HgAs$_{2}$ (space group #194) | GGA-PBEsol | cell volume per atom 23.2 Å3/atom
PtGaNb$_{6}$ (space group #200) | vdW-DF-cx | density of states within about 0.4 eV of the Fermi energy 1.179 states/eV per atom
Sn2Ge2SPoTe2 (space group Fmm2), 1 + 1 superlattice | r²SCAN | formation enthalpy -0.12 eV per atom
Ca3MgC (space group Pm-3m) | HSE | formation enthalpy 0.22 eV per atom
SrSiO3 (space group Pm-3m) | BEEF-vdW | cell volume per atom 10.1 Å3/atom; vs experiment: SrSiO3 (C2/c): volume 14.87 Å³/atom (293 K, diffraction)
BiLuYO$_{2}$ (space group #67), superlattice with a 2 + 2 repeat | r²SCAN | formation enthalpy -2.94 eV per atom
ordered RhSn$_{0.5}$Si$_{0.5}$S (space group #4), superlattice with a 2 + 2 repeat | MACE-MPA-0 (machine-learned potential) | bulk modulus B$_{0}$ 117 GPa
Mg$_{2}$CaS$_{3}$ (space group #164) | RPA@r2SCAN | formation enthalpy -2.03 eV per atom
Sn$_{2}$Pb$_{3}$Sr$_{3}$O$_{2}$ (space group #166), superlattice with a 1 + 1 repeat | SevenNet-0 (machine-learned potential) | bulk modulus B$_{0}$ 56 GPa
MnFeW2P4 (space group P-3m1), 1 + 1 superlattice | PET-OMat-S (machine-learned potential) | Debye temperature Θ$_{D}$ from the average sound velocity 459.1 K
InPdV$_{2}$Nb$_{2}$ (space group #35), superlattice with a 2 + 2 repeat | r²SCAN | cell volume per atom 16.4 Å3/atom
ordered Si$_{0.5}$Ge$_{0.5}$S$_{2}$ (space group #164), superlattice with a 1 + 1 repeat | r2SCAN+D3(BJ) | cell volume per atom 18.9 Å3/atom
Cu$_{2}$CaO$_{3}$ (space group #59) | PBEsol+DMFT | maximum PM-phase persistent d-shell moment 0.819 μB | largest equal-time local magnetic moment of any d shell 0.929 μB
NbAsP (space group #10), superlattice with a 1 + 1 repeat | r²SCAN | formation enthalpy -0.67 eV per atom
ScTiGa (space group P4/nmm) | r²SCAN | formation enthalpy -0.52 eV per atom
NiAg (space group #65) | PET-OMat-S (machine-learned potential) | bulk modulus B$_{0}$ 124 GPa